Crystal & Space group & System & Method & Remark & Result & lab value \\
\hline
cubic tungsten trioxide & - & (001)-plane biaxial strain: +1% & rSCAN & - & computed smallest valence-to-conduction band gap at the same k-point 1.542 eV & unstrained WO3 (P21/c): smallest direct gap 3.5 eV (direct optical gap, photoelectrochemical) \\
magnesium metastannate (MgSnO$_3$) & No. 12 & - & PBEsol & - & average electron effective mass 0.27 m_e & - \\
Hg$_2$Cd$_4$SeS$_5$ & No. 156 & (11$\bar{2}$0)-plane biaxial strain: +4.5% & PBEsol & - & lattice strain perpendicular to the (11$\bar{2}$0) planes -4.271 % & - \\
Zr$_2$CN & No. 227 & - & LAK & - & computed E$_{gap}$ 0.00 eV & - \\
TiCo & Pm-3m & at 12 GPa & EAM (force field) & - & cell volume per atom 13.1 A^3/atom & - \\
cubic RbCdF3 & Pm-3m & - & GW (G0W0 from PBEsol) & - & computed smallest valence-to-conduction band gap at the same k-point 7.819 eV & - \\
silver tantalate (AgTaO$_3$) & No. 15 & - & PET-OMAD-S (machine-learned potential) & - & cell volume per atom 15.7 A^3/atom & AgTaO3 (R3c): volume 12.10 Å³/atom (diffraction) \\
VMnBa$_2$Sb$_4$ & No. 119 & (001)-plane biaxial strain: -1.5% & PBEsol & not the ground state; doubtful & a-axis length 4.281 angstrom; unit-cell parameter c 24.81 angstrom; volumetric mass density 6.339 g cm⁻³; mean nearest-neighbour distance 2.975 angstrom; shortest Ba–X distance (X in the first shell) 3.481 angstrom; largest Ba–ligand distance in the first coordination shell 3.563 angstrom & - \\